LiZr$_{2}$O$_{2}$ in R$\bar{3}$m, rhombohedral was studied in r²SCAN, where its elastic shear modulus equals 63 GPa and its Young modulus equals 161 GPa.

TlSnNb$_{2}$S$_{4}$ in P$\bar{3}$m1, trigonal was studied in r2SCAN+rVV10, where its volume per atom equals 21 Å³ per atom.

Within r²SCAN, the (21-1) surface of TiSi2O6 in C2/c (remark: perhaps lowered by a distortion) is found to have a surface energy per unit area of 1.4 J/m².

Within r²SCAN, a (211) slab of TiAs$_{2}$ (titanium diarsenide) in I4/mcm, tetragonal is found to have a surface energy per unit area of 1.0 J/m².

Within HSE, CaBePH in P3m1, trigonal is found to have a magnetization M of 0.0 μB per atom.

A (011) slab of GeSe$_{2}$ (germanium diselenide) in I2$_{1}$2$_{1}$2$_{1}$, orthorhombic was studied in r2SCAN+rVV10, where its surface energy per unit area equals 0.3 J/m².

NaLiAl$_{2}$TiSi$_{3}$O$_{12}$ in P2$_{1}$, monoclinic was studied in r²SCAN, where its magnetization M equals 0.0 μB per atom.

Mo$_{3}$Ge$_{2}$Si$_{4}$ in Fmmm, orthorhombic (compare: mixture) was studied in LDA against the same mixture relaxed again, where its LDA energy relative to the mixture of competing phases equals 17 meV atom⁻¹.

Cr$_{2}$Al$_{3}$SiC in Fd$\bar{3}$m, cubic was studied in GGA-PBEsol, where its volume per atom equals 13 Å³ per atom.

Pt$_{2}$CoGa in I4/mmm, tetragonal was studied in r²SCAN, where its E$_{form}$ equals -0.4 eV atom⁻¹.

Within r²SCAN, a (111) slab of ZnUO$_{4}$ (zinc uranate) in P2$_{1}$/c, monoclinic is found to have a surface energy per unit area of 0.8 J/m².

Within r2SCANh, Ta7V7MoO37(TeO3) in Cm is found to have a density of 4.54 g cm⁻³ and an energy above the convex hull of competing phases of 13 meV atom⁻¹.

Within r²SCAN, SrTi$_{2}$Al$_{20}$ in Fd$\bar{3}$m, cubic is found to have a volume per atom of 17 Å³ per atom.

Interstitial H in Cu2MgGeTe4 in I-42m was studied in r2SCAN+rVV10, against HSE06's band edges, where its deepest defect transition level, from the nearer of the VBM and CBM equals 0.36 eV, its position of the defect's donor level below E$_{CBM}$ equals 0.36 eV, its acceptor charge transition level referenced to the VBM equals 0.52 eV and its formation energy of H_i⁺ at the VBM equals 1.35 eV.

orthorhombic neodymium nickel boride (NdNi₄B) in Imma, no. 74 was studied in r²SCAN, where its volume per atom equals 13 Å³ per atom. Experimentally, it has a volume of 12.88 Å³/atom (diffraction).

Within r²SCAN, BaBi(BO$_{3}$)(TeO$_{3}$) in R3, rhombohedral is found to have a volume per atom of 16 Å³ per atom.